Co10Ge3O16 (R-3m)
functional: r2SCAN+U+rVV10
largest atomic moment: 2.62 μB
magnetisation: 0.47 T
lead of parallel spins over the best other order: -38 meV per magnetic atom

As2Gd2Ni (P63/mmc)
functional: DFT (r2SCAN)
remark: the magnetic order is undecided
largest atomic moment: 7.04 μB
magnetisation: 0.00 T
size of the spin polarisation at Fermi level: 0.00 %
lead of parallel spins over the best other order: -2 meV per magnetic atom

Mn2GaGe (P21)
functional: DFT (r2SCAN)
largest atomic moment: 3.29 μB
magnetisation: 0.00 T
size of the spin polarisation at Fermi level: 0.00 %
lead of parallel spins over the best other order: -51 meV per magnetic atom

CoGaHf4 (P4/nbm)
functional: DFT (r2SCAN)
largest atomic moment: 1.15 μB
magnetisation: 0.02 T
size of the spin polarisation at Fermi level: 18 %
lead of parallel spins over the best other order: 11 meV per magnetic atom

ziesite (copper pyrovanadate)
functional: r2SCAN+U
largest atomic moment: 0.72 μB
magnetisation: 0.00 T
lead of parallel spins over the best other order: -8 meV per magnetic atom
experimental value: Cu2V2O7 (Fdd2): ordered moment = 0.93 μB (for Cu, neutron diffraction)

Sc2TaCo3 (Cmmm)
functional: DFT (r2SCAN)
largest atomic moment: 1.35 μB
magnetisation: 0.28 T
size of the spin polarisation at Fermi level: 60 %
lead of parallel spins over the best other order: 69 meV per magnetic atom

Ca3Mo2O7 (Cc)
functional: r2SCAN+U
largest atomic moment: 1.05 μB
magnetisation: 0.00 T
lead of parallel spins over the best other order: -39 meV per magnetic atom

Al4Co3 (R-3m)
functional: DFT (r2SCAN)
remark: the magnetic order is undecided
largest atomic moment: 0.51 μB
magnetisation: 0.00 T
size of the spin polarisation at Fermi level: 0.00 %
lead of parallel spins over the best other order: -1 meV per magnetic atom

CuAu-I-type MnPd
functional: DFT (r2SCAN)
largest atomic moment: 4.12 μB
magnetisation: 0.00 T
size of the spin polarisation at Fermi level: 0.00 %
lead of parallel spins over the best other order: -162 meV per magnetic atom
experimental value: MnPd (CuAuI type, P4/mmm): ordered moment = 4.4 μB (for Mn, 298 K, neutron diffraction)

Ba6In2O (P21/c)
functional: DFT (r2SCAN)
remark: the magnetic order is undecided
largest atomic moment: 0.02 μB
magnetisation: 0.03 T
size of the spin polarisation at Fermi level: 7 %

Sc2CoZn (Fm-3m)
functional: DFT (r2SCAN)
largest atomic moment: 1.50 μB
magnetisation: 0.09 T
size of the spin polarisation at Fermi level: 21 %
lead of parallel spins over the best other order: 28 meV per magnetic atom

ScMo2O6 (P21/c)
functional: DFT (r2SCAN)
largest atomic moment: 0.14 μB
magnetisation: 0.06 T
size of the spin polarisation at Fermi level: 2 %

FeSi2 (iron disilicide) (Fm-3m)
functional: DFT (r2SCAN)
largest atomic moment: 0.93 μB
magnetisation: 0.00 T
size of the spin polarisation at Fermi level: 0.00 %
lead of parallel spins over the best other order: -14 meV per magnetic atom

O4Ti2V (Fdd2)
functional: r2SCAN+U
largest atomic moment: 2.00 μB
magnetisation: 0.16 T
lead of parallel spins over the best other order: 3 meV per magnetic atom

TaFePt6 (P4/mmm)
functional: DFT (r2SCAN)
largest atomic moment: 3.58 μB
magnetisation: 0.00 T
size of the spin polarisation at Fermi level: 0.00 %
lead of parallel spins over the best other order: -60 meV per magnetic atom

Ba4GaO (Cmcm)
functional: DFT (r2SCAN)
remark: the magnetic order is undecided
largest atomic moment: 0.09 μB
magnetisation: 0.01 T
size of the spin polarisation at Fermi level: 64 %